r2SCAN predicts that a (110)-oriented PdAuIn2 surface (Fm-3m) (slab thickness = 9.4 Å) (remark: doubtful) has a density of states within about 0.2 eV of the Fermi energy of 0.384 states/eV per atom.
HISS predicts that Ti6RuCu5 (Cmm2) has a density of states within about 0.4 eV of the Fermi energy of 0.494 states/eV per atom.
r2SCAN predicts that neutral Na on the Sn site (Na_Sn) in Na10SrSn12 (I-43m) (46-atom simulation cell, with respect to the elemental phases) has an energy of formation of 1.06 eV.
HSE03 gives a (110)-oriented Cr4Al surface (I4/m) (slab thickness = 18.1 Å) (remark: doubtful: it includes the strain energy of another functional's geometry) a surface energy γ of 3.66 J m-2.
HSE06 predicts that a (0001) thin film of MgAg3In3 (~11 Å thick, indexed on the ordered crystal's axes) has a theoretical band-gap energy of 0.00 eV.
HSE06 gives a (100)-oriented MgZn2Al2 surface (I4/mmm) (slab thickness = 7.7 Å) a theoretical band-gap energy of 0.00 eV.
r²SCAN-L gives a substitutional P impurity at the N site (P_N) in Sc3N2 (P-3m1) (substitution level 1/14) (remark: doubtful: it includes the strain energy of another functional's geometry) a substitution energy of 2.49 eV.
PBEsol+D3(BJ) predicts that KAlSe2 (C2/c) has a formation energy per atom of -1.15 eV atom⁻¹.
PBEsol gives Cs5CuBi2 (R-3m) a cell volume per atom of 44.5 Å³/atom.
PBEsol gives the (110) surface of Pd3NiCu2 (P4/mmm) (4.1 Å film) a WF of 5.15 eV.
r2SCAN predicts that a (010)-oriented PdNiAu2Sn6 surface (P21/c) (slab thickness = 9.6 Å) has a density of states within about 0.2 eV of the Fermi energy of 0.460 states/eV per atom.
r2SCAN gives a substitutional Gd impurity at the Mo site (Gd_Mo) (12-fold site) in Mo3B2 (P4/mbm) (substitution level 1/18) a density of states within about 0.4 eV of the Fermi energy of 0.512 states/eV per atom, a degree of spin polarisation around EF of -1.20 %, a net spin magnetic moment per cell of 7.153 μ_B and a maximum spin magnetic moment on a single atom of 7.005 μ_B.
r2SCAN gives a neutral vacant Mg site (Va_Mg) in Mg2GdNi9 (R-3m) (supercell of 36 atoms) a density of states within about 0.4 eV of the Fermi energy of 0.914 states/eV per atom, a degree of spin polarisation around EF of -42.09 %, a net spin magnetic moment per cell of 30.73 μ_B and a maximum spin magnetic moment on a single atom of 6.752 μ_B.
PBEsol gives PdTl2Cl6 (Fm-3m) a theoretical band-gap energy of 0.90 eV.
PBEsol predicts that Hf2RuGe2 (P4/mbm) (remark: without LO-TO splitting) has a highest-frequency Γ mode without LO–TO splitting of 289 cm⁻¹.
PBEsol predicts that a substitutional Cd impurity at the Al site (Cd_Al) (site 1 of 3) in InAl3N4 (R3m) (substitution level 1/12) (remark: doubtful: the moment doesn't fit the electron count, so bands are partly filled on this k-mesh) has a net spin magnetic moment per cell of 0.625 μ_B and a maximum spin magnetic moment on a single atom of 0.138 μ_B.
r²SCAN+D3(BJ) predicts that an atomically thin sheet of In2SeS (Pmn21) (number of layers: 3) has an energy of cleavage of 0.26 J m-2.
TM predicts that Y3ZnGa2 (P4/mmm) (remark: doubtful: it includes the strain energy of another functional's geometry) has a formation energy per atom of -0.57 eV atom⁻¹.
HSE06 predicts that Ba2ZnAsSb (P21/m) has a cell volume per atom of 35.5 Å³/atom.
HSEsol gives a substitutional vanadium impurity at the Ta site (site 3 of 3) in Ta3WO6 (R3) (substitution level 1/12) a net spin magnetic moment per cell of 0.004 μ_B and a maximum spin magnetic moment on a single atom of 2.193 μ_B.
r2SCAN predicts that ScRh2Sn (P4/mmm) has a single-crystal elastic constant C33 of 219.1 GPa, a single-crystal elastic constant C44 of 63.58 GPa, a Hill-averaged Poisson ratio of 0.337, a longitudinal acoustic velocity (polycrystalline average) of 5.173 km s⁻¹, an isotropic aggregate VS of 2.564 km s⁻¹ and an elastic-constant Debye temperature TD of 336.6 K.
HSE06 predicts that a substitutional Na impurity at the Ta site (Na_Ta) in trirutile-type nickel tantalate (substitution level 1/8) has a theoretical width of the largest electronic gap close to EF of 1.290 eV, a theoretical E_gap (HOMO-LUMO) of 1.290 eV, a net spin magnetic moment per cell of 4 μ_B and a maximum spin magnetic moment on a single atom of 1.030 μ_B.
PBEsol predicts that Ti3Mo (Imma) has a cell volume per atom of 15.9 Å³/atom.
r2SCAN gives the (001) surface of SnSSe (F-43m) (10.6 Å film) a theoretical band-gap energy of 0.73 eV. In experiments on SnSSe (alloy, P-3m1), the band gap is 1.59 eV (nanostructure, diffuse reflectance).
r2SCAN gives the (110) surface of BaSrSi (F-43m) (13.6 Å film) a ⟨dNN⟩ of 3.291 Å, an extent of the slab's atomic coordinates along the surface normal of 11.34 Å and a closest atom–atom distance of 3.151 Å.
r2SCAN predicts that the (11-20) surface of AuGaS2 (R-3m) (5.4 Å film) (remark: doubtful: the cell's symmetry or starting geometry may have kept it from a lower structure) has an IP of 6.08 eV.
HSE06 predicts that a neutral Pd-on-Ga antisite (site 3 of 3) in Ca2Pd3AuGa4 (P-4m2) (30-atom cell, from the pure elements) (remark: doubtful: it includes the strain energy of another functional's geometry) has an energy of formation of 0.27 eV.
vdW-DF3-opt2 predicts that MgCd4Se5 (Cm) has a direction-averaged hole mass mh (harmonic mean) of 0.232 m_0.
r2SCAN predicts that Nb substituting for Ca in CaAl2O4 (P21/m) (1 in 4) has a net spin magnetic moment per cell of 1 μ_B and a maximum spin magnetic moment on a single atom of 0.607 μ_B.
LDA predicts that Rb2TaCl6 (Fm-3m) has a density of states within about 0.2 eV of the Fermi energy of 1.040 states/eV per atom.
HSE06 gives Zn6S5Te (C2) a theoretical lowest direct band-gap energy E_dir of 2.696 eV.
optB88-vdW predicts that a neutral I vacancy in Mn2Cl2BrI (Cm) (24-atom cell, from the pure elements) (remark: doubtful: it includes the strain energy of another functional's geometry) has an energy of formation of 3.04 eV.